Simulation summary

* GaSCl (P21/m): HSE06+D3 computed band gap 4.00 eV
* IrCu3Al3 (R3m): PET-MAD-S 1.6 (machine-learned potential) shear modulus (Hill average) 66.19 GPa, Young's modulus (Hill average) 169.8 GPa, elastic constant C11 213.4 GPa, elastic constant C12 80.19 GPa, elastic constant C13 82.57 GPa, elastic constant C33 258.9 GPa
* C13H12Cl2N2OZn (P-1), at 2 GPa: r²SCAN+D3(BJ) volume 9.9 Å³ per atom [experimental value: C13H12Cl2N2OZn (P-1) at ambient pressure: volume = 11.85 Å³/atom (293 K, diffraction)]
* TiAlPt10P2 (I4/mmm): HSE06 density of states within about 0.4 eV of the Fermi level 0.297 states/eV per atom
* MnFe4Co2Pd (I4/mmm): MACE-MPA-0 (machine-learned potential) lowest optical phonon at the zone centre (negative if imaginary) 61.63 cm⁻¹
* scheelite-type barium molybdate, +3% uniaxial strain along [100]: HSE06 lattice constant c 12.68 Å, density 4.848 g/cm³, mean distance to the nearest neighbour 1.924 Å, shortest distance from Ba to its first shell of neighbours 2.735 Å, longest distance from Ba to its first shell of neighbours 2.835 Å, mean transverse strain -1.073 % [experimental value: unstrained BaMoO4 (I41/a): density = 4.975 g/cm³ (298 K); unstrained BaMoO4 (scheelite, I41/a): a = 5.62, c = 12.82 Å (X-ray diffraction)]
* Al2SeSCl2 (Pm), -2.4% uniaxial strain along [010]: LDA hole mass (harmonic mean over directions) 0.932 m_e
* Ca4Bi4O8IBr3 (Cm), -1.5% biaxial strain in the (010) plane: MACE-MPA-0 (machine-learned potential) energy relative to the unstrained cell 3.036 meV/atom, mean in-plane stress, positive in tension -1.557 GPa